First-principles data

At the hybrid DFT (HSE06) level, Ag2 Cd1 Ga2 Hg3 S8 [P1] shows a calculated VBM–CBM gap of 1.5 eV. According to an optimally tuned hybrid with spin-orbit coupling, Hg1 Mg1 O2 [R-3m] has a calculated VBM–CBM gap of 3.6 eV. At the hybrid DFT (HSE06) level, Ga1 Te2 Y1 [P21/m] shows a calculated VBM–CBM gap of 1.3 eV. At the r2SCAN+U level, Ca6 Cd1 Mn1 O8 [P4/mmm] shows a calculated VBM–CBM gap of 1.8 eV. At the DFT (r2SCAN) level, V(PO4)F [C2/c] shows a calculated VBM–CBM gap of 0.8 eV. At the DFT (r2SCAN) level, N2 Ti2 Zr1 [P-3m1] shows a calculated VBM–CBM gap of 0.0 eV. According to hybrid DFT (HSE06), CuCrHfSe4 [Imma] has a calculated VBM–CBM gap of 0.7 eV. According to r2SCAN+rVV10, Bi2O2(BO3) [Cmc21] has a calculated VBM–CBM gap of 0.0 eV. According to G0W0 with spin-orbit coupling, Mg2CdTe3 [Cc] has a calculated VBM–CBM gap of 3.0 eV. According to an optimally tuned hybrid, zircon scandium orthovanadate has a calculated VBM–CBM gap of 4.6 eV. Experiment gives it an optical gap of 3.49 eV (77 K, lowest band of the luminescence excitation spectrum). According to G0W0 with spin-orbit coupling, As1 P1 Ru1 [P2/m] has a calculated VBM–CBM gap of 0.7 eV. As measured, As1 P1 Ru1 (phase not stated) has an optical gap of 0.8 eV (298 K, approximate, sintered powder, diffuse reflectance). According to hybrid DFT (HSE06), LuRhO3 perovskite has a calculated VBM–CBM gap of 2.8 eV. In the lab, it shows a band gap of 2.2 eV (perovskite, approximate value). According to hybrid DFT (HSE06), chalcopyrite zinc germanium diarsenide [I-42d] has a calculated VBM–CBM gap of 1.0 eV. Measurements on ZnGeAs2 (I-42d) find a band gap of 1.15 eV. According to hybrid DFT (HSE06), scheelite-type BaWO4 [I41/a] has a calculated VBM–CBM gap of 6.3 eV. According to hybrid DFT (HSE06), Ca7 Ge3 N2 [Cmmm] has a calculated VBM–CBM gap of 0.0 eV. According to hybrid DFT (HSE06), Ca2FeMoO6 [P21/c] has a calculated VBM–CBM gap of 0.0 eV. According to hybrid DFT (HSE06), Li2 Mn1 Se4 Sn1 [Pc] has a calculated VBM–CBM gap of 2.6 eV. Measurements on Li2 Mn1 Se4 Sn1 (orthorhombic) find a band gap of 2.03 eV. According to hybrid DFT (HSE06), Cl2 Na1 O4 Sb3 [Amm2] has a calculated VBM–CBM gap of 2.9 eV. At the HSE06+D3 level, ilmenite cadmium metastannate shows a calculated VBM–CBM gap of 3.0 eV. Experiment gives it a band gap of 3.07 eV (ilmenite). According to DFT (r2SCAN), MnP-type platinum monogermanide has a calculated VBM–CBM gap of 0.0 eV. When PtGe (Pnma) is measured, the band gap is 0 eV (B31, a metal, no gap). At the hybrid DFT (HSE06) level, KBiO2 [C2/c] shows a calculated VBM–CBM gap of 2.7 eV. According to hybrid DFT (HSE06), O8 Sb3 Ta1 [P-1] has a calculated VBM–CBM gap of 3.4 eV. According to r2SCAN+rVV10, As1 S1 Sc1 [P4/nmm] has a calculated VBM–CBM gap of 0.0 eV. According to DFT (r2SCAN), Zn2Hf5N3 [R-3m] has a calculated VBM–CBM gap of 0.0 eV. At the hybrid DFT (HSE06) level, spinel magnesium scandium selenide shows a calculated VBM–CBM gap of 2.0 eV. Experiment gives it a band gap of 2.3 eV (powder, optical absorption). At the hybrid DFT (HSE06) level, Au3 Bi4 La3 [I-43d] shows a calculated VBM–CBM gap of 0.8 eV. According to hybrid DFT (HSE06), Ga1 N1 O2 Zn2 [Cmc21] has a calculated VBM–CBM gap of 2.6 eV. At the r2SCAN+U level, Y2V3O9 [P21] shows a calculated VBM–CBM gap of 0.7 eV. According to hybrid DFT (HSE06), Cu1 K1 Te1 [P63/mmc] has a calculated VBM–CBM gap of 1.6 eV. At the r2SCAN+U+rVV10 level, Ba2 F6 O1 Ti1 [Cc] shows a calculated VBM–CBM gap of 4.7 eV. At the GW (G0W0@r2SCAN) level, Ba2 Hf1 S4 [I4/mmm] (start: r²SCAN) shows a calculated VBM–CBM gap of 2.1 eV. At the r2SCANh level, Li1 Ni2 O4 [Imma] shows a calculated VBM–CBM gap of 1.2 eV.